DFT results

Crystal  Space group  System  Functional  Result  experiment
Nb₂AlC MAX phase  -  Cd_Al, 25% Cd-doped  DFT-r2SCAN  cell length a 3.124 Å; cell length c 14.11 Å; mean dopant-site bond length (CN = 12) 3.100 Å; volume change per atom 2.510 %  -
CaSnO3  R-3  Mo substituting for Sn, 1 in 6  DFT-HSE06  theoretical largest energy gap near the Fermi level 2.055 eV; total spin magnetic moment of the cell 2 μB; largest atomic spin magnetic moment 1.684 μB  undoped CaSnO3 (R-3): band gap = 4.4 eV (powder, optical absorption)
hafnium digermanide  -  (100) slab, thickness ~8 Å, Si replacing the outermost Ge atoms  optB88-vdW  DOS within ~0.2 eV of E_F 0.704 states/eV per atom  -
Ni₃GaTe₂  -  Sn_Ga in a sheet, 11.1% Sn-doped  DFT-HSE06  DOS within ~0.4 eV of E_F 0.419 states/eV per atom  -